AlGa3CO4 in Cc by DFT-LDA → computed band-gap energy 3.00 eV
Ga4CN2O in I-42m, on the lattice of Al4CN2O by hybrid DFT (HSE06) → computed band-gap energy 3.27 eV
Ba4Hf3SnO12 in P4/mmm by hybrid DFT (HSE06) → computed band-gap energy 4.42 eV
rock-salt ZnS in Fm-3m by hybrid DFT (HSE06) → computed band-gap energy 0.73 eV; vs experiment: ZnS (sphalerite, F-43m): band gap 3.7 eV (0 K)
Zn4OTe3 in P-43m, +3% biaxial strain in the (001) plane by hybrid DFT (HSE06) (remark: doubtful) → computed band-gap energy 0.38 eV
bromine pentafluoride (BrF5) in Cmc2_1 by TASK → computed band-gap energy 4.77 eV
Ba2ScAuO6 in Fm-3m by HISS → computed band-gap energy 3.81 eV
Na2ThCl6 in P-31m by DD-RSH-CAM → computed band-gap energy 8.48 eV
InPbTe in C2/m by DFT-LDA → computed band-gap energy 0.00 eV
Li5AgCu4 in Cmmm by HISS → computed band-gap energy 0.00 eV
Rh2Ni2Mg3In in Fmmm, (100) plane strained biaxially by -3% by PBEsol+DMFT → computed band-gap energy 0.00 eV
BaTlS6I in P-6m2 by r2SCAN+rVV10 → computed band-gap energy 0.00 eV
VFeRhPt in Pmmm, +1% uniaxial strain along [001] by PBEsol+SOC (remark: doubtful) → computed band-gap energy 0.00 eV
Sr2Lu2Cu2Se3S3 in Cm by hybrid DFT (HSE06) → computed band-gap energy 2.05 eV
MgTiIrAl in F-43m by LAK → computed band-gap energy 1.19 eV
high-temperature tetragonal niobium oxyphosphate, (100) plane strained biaxially by -0.8% by DFT (PBEsol) → computed band-gap energy 3.29 eV
Mg2ZnO3 in I4/mmm, +1.2% [110] uniaxial strain by HLE17 → computed band-gap energy 3.73 eV
Al4N3P in P-43m, +2.25% biaxial strain in (001), no Poisson relaxation by hybrid DFT (HSE06) → computed band-gap energy 0.59 eV
rocksalt aluminum nitride, shear strain of +3.6% between the [110] and [001] directions by hybrid DFT (HSE06) → computed band-gap energy 5.58 eV; vs experiment: unstrained AlN (P63mc): band gap 5.9 eV
In3GaAsSb3 in R3m by MS0 → computed band-gap energy 0.00 eV
HfO2 in Pca21 by DSH → computed band-gap energy 6.93 eV; vs experiment: HfO2 (phase not stated): band gap 5.6 eV
In3GaB2As6 in P3m1 by hybrid DFT (HSE06) → computed band-gap energy 0.00 eV
BaSr5O2S4 in Cm by DFT-LDA → computed band-gap energy 2.15 eV
hafnium triselenide (HfSe3) in P2_1/m, shear strain of +2.25% between the [100] and [010] directions by HSE06+D3(BJ) → computed band-gap energy 0.54 eV; vs experiment: unstrained HfSe3 (ZrSe3 type, P21/m): optical gap 1.02 eV (diffuse reflectance spectroscopy)
MgHf4InN2 in P-6m2 by hybrid DFT (HSE06) → computed band-gap energy 0.00 eV
Ti5Pt3 in P-4m2 by DFT (PBEsol) → computed band-gap energy 0.00 eV
BaGeTeO6 in P-6c2 by r2SCAN+D3(BJ)-ATM → computed band-gap energy 3.90 eV
WRuAl2 in Ama2 by hybrid DFT (HSE06) → computed band-gap energy 0.00 eV
indium sulfide (In2S3) in Cm by optB88-vdW → computed band-gap energy 0.99 eV; vs experiment: In2S3 (β, I41/amd): band gap 2.1 eV (indirect)
silver thiophosphate (Ag3PS4) in Pmn2_1 by GW (G₀W₀@r2SCAN) → computed band-gap energy 2.16 eV; vs experiment: band gap 2.43 eV (powder, diffuse reflectance)
thallium hexafluoroantimonate (TlSbF6) in C2/m, (001) plane strained biaxially by -0.5% by sX-LDA → computed band-gap energy 4.84 eV
Sc2InAlN4 in Pm, +1.5% biaxial strain in (010), no Poisson relaxation by MN15 → computed band-gap energy 4.33 eV